Simulation summary

| Crystal | Symmetry | System | Theory | Remark | Result | expt. |
|---|---|---|---|---|---|---|
| LuAlH6 | R-3m | at 2 GPa | DFT (LDA) | - | mean electron effective mass 0.26 m_e | - |
| Tl4SrBaTe4 | P2/m | - | DFT (LDA) | - | volume 35 Å³/atom | - |
| NiAu2 | Cmcm | - | SCAN | - | volume 15 Å³/atom | - |
| C5H10N2O7P2 | P-1 | at a pressure of 2 GPa | rVV10 | - | volume 8 Å³/atom | C5H10N2O7P2 (P-1) at ambient pressure: volume 9.14 Å³/atom (298 K, diffraction) |
| AlNi5Co | I4mm | in the CoCu5Al lattice | GAM | - | net magnetic moment 0.6 μB/atom | - |
| Cu3TiZr2 | P4/mmm | - | DFT (PBEsol) | - | volume 16 Å³/atom | - |
| lead zirconium oxide (PbZrO3) | Amm2 | -1.5% [001] uniaxial strain | AK13 | - | hole mass (harmonic mean over directions) 0.757 m_e | - |
| CrAgRb2I6 | P-3m1 | - | r²SCAN0 | - | net magnetic moment 0.3 μB/atom | - |
| ZrBaPI | R3m | - | hybrid DFT (HSE06) | doubtful: it includes the strain energy of another functional's geometry | formation energy -1.2 eV/atom | - |
| HfNi2Si2 | I4/mmm | +0.5% uniaxial strain along [110] | DFT (r2SCAN) | - | mean transverse strain -0.149 % | - |
| In2BaO4 | P21/m | - | MS-B86bl | - | mean electron effective mass 0.34 m_e | - |
| HfCe2N2S2 | I4/mmm | - | MACE-MPA-0 (machine-learned potential) | - | shear modulus (Hill average) 66.31 GPa; Young's modulus (Hill average) 162.8 GPa; elastic constant C11 217.3 GPa; elastic constant C12 65.37 GPa; elastic constant C13 33.38 GPa; elastic constant C33 201.1 GPa | - |